Calculated properties

- hexagonal AlCuLu [#189]: r²SCAN mean atomic volume 18 A^3/atom
- monoclinic Br3GaLi [#11]: r²SCAN+rVV10 mean atomic volume 26 A^3/atom
- tetragonal CrO [#131]: HSE06 mean atomic volume 12 A^3/atom
- orthorhombic Nb5O9Ti4 [#47]: r²SCAN mean atomic volume 12 A^3/atom
- Y4NiMn3O12 [P-1]: r²SCAN+U mean atomic volume 11 A^3/atom
- orthorhombic Co4Hf3Si4 [#71]: PBE mean atomic volume 14 A^3/atom
- triclinic I5OPS [#1]: r²SCAN+D4 mean atomic volume 38 A^3/atom
- rhombohedral Au3Bi2NaRb2 [#160]: r²SCAN+rVV10 mean atomic volume 30 A^3/atom
- tetragonal CaO4S [#88]: r²SCAN mean atomic volume 11 A^3/atom; vs measured: CaO4S (Cmcm): volume = 12.73 Å³/atom (diffraction)
- hexagonal Cr3CsS3 [#176]: r²SCAN mean atomic volume 24 A^3/atom
- perovskite CaMnO3 [#62]: LDA mean atomic volume 10 A^3/atom
- CrVOF3 [P1]: r²SCAN+U mean atomic volume 12 A^3/atom
- tetragonal GeNaPt [#121]: r²SCAN mean atomic volume 20 A^3/atom
- LuAuIn [P-62m]: r²SCAN mean atomic volume 22 A^3/atom
- monoclinic Ba2BeLi2O14Si5 [#5]: r²SCAN mean atomic volume 12 A^3/atom
- orthorhombic Cl3MnRb [#74]: r²SCAN+U mean atomic volume 34 A^3/atom